First-principles data

Ag2InTaO5 (P4mm); SCAN (remark: doubtful: the gap is so narrow that the bands may be crossed or inverted); calculated band gap 0.05 eV
MoSe2, sheet; HSE06; calculated smallest valence-to-conduction band gap at the same k-point 2.062 eV
Co1 Pt1 (#221); PBE (remark: without LO-TO splitting); highest optical phonon frequency at Γ 200 cm⁻¹
Bi2 O6 Pb1 Zr1 (#146), R3 site ordering, fraction of unlike pairs = 80%; HSE06; calculated band gap 2.93 eV
Br1 Cd4 P1 Te2 (#25), uniaxially strained by +2.4% along [100]; PBE; volume 34.3 Å3/atom
Al5 As5 In2 P2 (#160); PBE+D3; volume 24.0 Å3/atom
Ge3 N8 Sn3 (#6); PBEsol (remark: doubtful); directional harmonic mean hole mass ⟨1/mh*⟩⁻¹ 2.605 m_0
Sr2NbTiO6 (P4/mmm), +3% biaxial strain in the (001) plane; r2SCAN; volume 13.1 Å3/atom
Al1 Ga1 N3 Sc1 (#156); PET-OMat-S (machine-learned potential); volume 12.3 Å3/atom
rock-salt ZnO; AM05; calculated band gap 1.03 eV [measured: ZnO (phase not stated): band gap 3.37 eV (bulk literature value)]
2H-CuAlO2; rigid-ion Morse (force field); volume 9.8 Å3/atom [measured: volume 9.99 Å³/atom (diffraction)]
rutile CrO2 (P42/mnm), +1% uniaxial strain along [001]; PBEsol; total magnetic moment per atom 0.67 μB per atom [measured: unstrained CrO2 (rutile, P42/mnm): saturation moment per atom 0.67 μB (magnetization)]
Al2 Li3 (#166), +1% isotropic strain within the (0001) plane; PBEsol; unit-cell parameter a 4.486 Å; lattice constant c 14.10 Å; ρ 1.517 g/cc; mean nearest-neighbour distance 2.742 Å; maximum first-shell Li–neighbour separation r_max 3.248 Å; out-of-plane strain normal to (0001) -0.067 % [measured: unstrained Al2 Li3 (R-3m): a = 4.482, c = 14.18 Å (powder X-ray diffraction)]
Mo1 N1 (#194), strained +3.6% in shear between [1-100] and [0001]; PET-MAD-S 1.6 (machine-learned potential); strain energy 6.949 meV atom⁻¹; τ 6.268 GPa
Mo1 N5 Nb1 Ti3 (#107), in the unit cell of HfTi3NbN5; r2SCAN; mean nearest-neighbour distance 2.136 Å; average distance from the Mo site to its 6 nearest neighbors 2.186 Å
CsF (F-43m); PBEsol; volume 34.4 Å3/atom [measured: CsF (Fm-3m): volume 27.11 Å³/atom (diffraction)]
Hf1 O4 Ti1 (#115); GW (G₀W₀@PBE); calculated smallest valence-to-conduction band gap at the same k-point 4.029 eV
O8 Si3 Sn1 (#65), uniaxially strained by -2.4% along [001]; rigid-ion Morse (force field); strain energy 6.905 meV atom⁻¹; uniaxial tensile stress (negative in compression) -10.25 GPa
Cl1 Ge1 H1 O1 (#25); PBE; volume 16.1 Å3/atom
Al1 Cd1 In1 O4 (#160), under 15 GPa pressure; PET-MAD-S 1.6 (machine-learned potential); volume 11.3 Å3/atom
Ge3 Ni4 Si1 (#6), uniaxially strained by +2% along [010]; r2SCAN; unit-cell parameter a 5.247 Å; b 3.463 Å; lattice constant c 5.725 Å; ρ 7.673 g/cc; mean nearest-neighbour distance 2.311 Å; shortest Ge–neighbor distance in the first coordination shell 2.321 Å
Ga5 In3 N8 (#6); HSE06@PBE; calculated band gap 1.90 eV
Ga1 In1 Te2 (#186); HSEsol; calculated smallest valence-to-conduction band gap at the same k-point 0.744 eV
wurtzite BP, +1% isotropic strain within the (0001) plane; r2SCAN; frequency of the lowest Γ-point optical mode (negative values denote imaginary frequencies) 223.2 cm⁻¹